- In0.5Rh1.5O3 (space group R-3c, No. 167), random-alloy phase: r2SCAN ΔH_f -1.08 eV atom⁻¹
- SrZnAsI (space group R-3m, No. 166): r²SCAN+rVV10 ΔH_f -1.19 eV atom⁻¹
- orthorhombic MgGeN2: r2SCAN ΔH_f -0.73 eV atom⁻¹
- Nb0.75Y0.25B2 (space group P6/mmm, No. 191), random-alloy phase: r2SCAN ΔH_f -0.74 eV atom⁻¹
- clinopyroxene MgGeO3 (space group C2/c, No. 15): r2SCAN ΔH_f -2.35 eV atom⁻¹ [experimental value: MgGeO3 (phase not stated): formation enthalpy -1208.3 kJ/mol (298 K)]
- Nb2B3 (space group Cmcm, No. 63): r2SCAN ΔH_f -0.82 eV atom⁻¹
- CrSnO4 (space group Cmmm): r2SCAN ΔH_f -1.94 eV atom⁻¹
- HfTiO4 (space group P2/c, No. 13): r2SCAN ΔH_f -3.55 eV atom⁻¹ [experimental value: HfTiO4 (orthorhombic alpha-PbO2 type, disordered, Pbcn): formation enthalpy -2034 kJ/mol (powder, 298 K, oxide-melt solution calorimetry with tabulated oxide enthalpies)]